Computed values

| Crystal | Space group | Case | experiment | Method | Remark | Result |
|---|---|---|---|---|---|---|
| ZrO2 | P42/nmc | - | band gap = 5.8 eV (tetragonal) | DFT-HSE06 | - | computed largest gap near EF 5.724 eV; computed HOMO-LUMO gap 5.724 eV |
| ordered In₀.₅Al₁.₅BP₃ | P3m1 | neutral P vacancy defect (Vac_{P}) (site 6 of 6), 36-site supercell | - | r2SCANh | doubtful | computed largest gap near EF 0.771 eV |
| PbCl2-type calcium difluoride | - | neutral F interstitial (Fᵢ), 48-site supercell | undoped CaF2 (fluorite, Fm-3m): band gap = 12.2 eV (low temperature) | DD-r2SCANH | doubtful | computed largest gap near EF 7.788 eV |
| 2H-gallium monophosphide | - | vanadium substituting for Ga, 1 out of 18 | GaP (wurtzite, P63mc): band gap = 2.13 eV (nanostructure, 4 K) | DD-r2SCANH | - | computed largest gap near EF 1.880 eV; computed HOMO-LUMO gap 1.880 eV; total spin moment per cell 2 μB; maximum local spin moment 1.834 μB |
| ordered Cd₀.₆₂₅Hg₀.₃₇₅Se₀.₅Te₀.₅ | Pm | Zn substituting for Hg (Zn_{Hg}) (site 1 of 3), 1 out of 6 | - | DFT-r2SCAN | - | computed largest gap near EF 0.285 eV; computed HOMO-LUMO gap 0.285 eV |
| ordered GeS₀.₂₅Se₀.₂₅Te₀.₅ | R3m | neutral Ge-on-Se antisite (Ge_{Se}), 32-site supercell | - | DFT-HSE06 | - | computed largest gap near EF 0.356 eV; computed HOMO-LUMO gap 0.000 eV |
| ordered Sn₀.₂Si₀.₈ | Cm | neutral Si-on-Sn antisite (Si_{Sn}), 30-site supercell | - | DFT-HSE06 | - | computed largest gap near EF 0.725 eV; computed HOMO-LUMO gap 0.725 eV |
| silicon(IV) oxide | P6₃22 | - | SiO2 (phase not stated): band gap = 9.0 eV (300 K) | DFT-HSE06 | - | computed largest gap near EF 7.296 eV; computed HOMO-LUMO gap 7.296 eV |
| Cr₂Tl₂BaO₈ | R3̄m | neutral Tl-on-Cr antisite (Tl_{Cr}), 26-site supercell | - | r2SCAN+rVV10 | - | computed largest gap near EF 0.792 eV; computed HOMO-LUMO gap 0.000 eV |
| Ge6SnSe8 | - | sheet | - | HISS | - | computed largest gap near EF 1.367 eV; computed HOMO-LUMO gap 1.367 eV |
| ZnYGeN₃ | Cc | - | - | HSEsol | - | computed largest gap near EF 3.498 eV; computed HOMO-LUMO gap 3.498 eV |
| wurtzite boron monophosphide | P6₃mc | Br substituting for P (Br_{P}), doped with 12.5% bromine | undoped BP (F-43m): band gap = 2.0 eV (300 K) | HSE12 | doubtful: the cells may differ in a second way, such as a distortion that only some of them made, so their differences needn't come from the stated change | computed largest gap near EF 2.724 eV; computed HOMO-LUMO gap 2.724 eV |
| GeSi₅ | Cc | - | - | DFT-HSE06 | - | computed largest gap near EF 1.145 eV; computed HOMO-LUMO gap 1.145 eV |
| potassium hexahydridosilicate | Fm3̄m | neutral F in an interstitial position (Fᵢ), 36-site supercell | - | B1WC | doubtful: the run may have ended in a false, metastable or unconverged electronic or spin state | computed largest gap near EF 1.851 eV; computed HOMO-LUMO gap 0.741 eV; total spin moment per cell 0.931 μB; maximum local spin moment 0.114 μB |
| BaTiO3 | C2221 | Co substituting for Ti (site 1 of 2), 1 in 6 | undoped BaTiO3 (P4mm): band gap = 3.05 eV (approximate value) | DFT-r2SCAN | - | computed largest gap near EF 1.301 eV; computed HOMO-LUMO gap 0.071 eV |
| wurtzite-stannite CZSiS | - | Fe substituting for Zn (Fe_{Zn}), 1 out of 4 | undoped Cu2ZnSiS4 (wurtz-stannite, Pmn21): band gap = 2.97 eV (300 K, indirect) | DFT-HSE06 | - | computed largest gap near EF 2.448 eV; computed HOMO-LUMO gap 2.448 eV; total spin moment per cell 4 μB; maximum local spin moment 3.525 μB |
| ordered Mg₀.₂₅Zn₀.₇₅S | P3m1 | - | Mg0.25Zn0.75S (alloy, P63mc): band gap = 3.95 eV (film, 300 K, optical transmission) | DFT-HSE06 | - | computed largest gap near EF 3.442 eV; computed HOMO-LUMO gap 3.442 eV |
| Al₃GaIn₂As₆ | P3m1 | neutral As interstitial (Asᵢ), 36-site supercell | - | mBEEF | - | computed largest gap near EF 0.301 eV; computed HOMO-LUMO gap 0.000 eV |
| CsKCd2Sb2 | P-3m1 | - | - | DD-r2SCANH | - | computed largest gap near EF 0.849 eV; computed HOMO-LUMO gap 0.849 eV |
| double perovskite La₂MgGeO₆ | - | - | - | DFT (LDA) | - | computed largest gap near EF 4.317 eV; computed HOMO-LUMO gap 4.317 eV |
| NiO | R-3m | Si substituting for O, 1 in 32 | undoped NiO (R-3m): band gap = 4.0 eV (powder, O K-edge x-ray emission and absorption) | AK13 | - | computed largest gap near EF 0.706 eV; computed HOMO-LUMO gap 0.706 eV |
| Ga2Al4As5Sb | R3 | Cd substituting for Al (next to 4 As), 1 in 16 | - | TASK | - | computed largest gap near EF 1.725 eV; computed HOMO-LUMO gap 0.000 eV |
| ZnSrF₄ | C2/c | Lu substituting for Sr (Lu_{Sr}), 1 out of 4 | - | DFT-r2SCAN | - | computed largest gap near EF 3.986 eV; computed HOMO-LUMO gap 0.371 eV |
| ordered MoS₀.₅Se₁.₅ | Pmm2 | neutral S vacancy defect (Vac_{S}), 48-site supercell | - | DFT-HSE06 | - | computed largest gap near EF 0.911 eV; computed HOMO-LUMO gap 0.911 eV |